Simulation summary

Task: estimate the r2SCAN-L result for MgLaAgSi2 (space group I-4m2, No. 119).
Answer: density of electronic states g(E) within roughly 0.2 eV on either side of the Fermi level 0.471 states/eV per atom

Q: What does Stillinger-Weber (force field) give for Cd6ZnS2Se5 (space group R3m, No. 160) (remark: without LO-TO splitting)?
A: The highest phonon wavenumber at q = 0 (without LO–TO splitting) is 363 cm^-1.

Q: What does SOGGA give for Y3FeAl5 (space group P-62m, No. 189) (remark: not the ground state)?
A: The theoretical electronic band gap is 0.0 eV.

Task: estimate the HSE06+D3(BJ) result for C3F6 (space group P-1) (at 1 GPa).
Answer: lowest optical-branch frequency at the BZ center (negative for an imaginary mode) 37.42 cm^-1

Q: What does HSE06 give for Cu4Zn2SnGeSe8 (space group C2, No. 5) (at a pressure of 1 GPa) (remark: doubtful: the cell may not be fully relaxed)?
A: The volume is 22 Å³/atom.

Q: What does r2SCAN give for In2Au4SbBi (space group Cccm, No. 66) (remark: doubtful)?
A: The density of electronic states g(E) within roughly 0.4 eV on either side of the Fermi level is 0.391 states/eV per atom.

Q: What does r2SCAN give for LaAuZn (space group Pnma)?
A: The theoretical electronic band gap is 0.0 eV.

Task: estimate the MS-PBEl result for YRuIr (space group Imma) (remark: doubtful: it includes the strain energy of another functional's geometry).
Answer: formation energy per atom -0.6 eV per atom

Q: What does LDA give for In3PAs2 (space group Imm2, No. 44)?
A: The volume is 27 Å³/atom.

When unstrained Pt (Fm-3m) is measured, the band gap is 0 eV (a metal, no gap).
Task: estimate the MS2 result for Pt (space group R-3m, No. 166) (biaxial ε_∥ = -1%, (0001) plane).
Answer: theoretical electronic band gap 0.0 eV

Experiment gives unstrained Nb12O29 (C2/m) a volume of 13.96 Å³/atom (diffraction).
Task: estimate the SevenNet-l3i5 (machine-learned potential) result for Nb12O29 (space group C2/m, No. 12) (biaxial ε_∥ = -0.8%, (100) plane).
Answer: volume 15 Å³/atom

Q: What does SevenNet-0 (machine-learned potential) give for CaScSeS (space group R3m, No. 160)?
A: The bulk modulus is 66 GPa.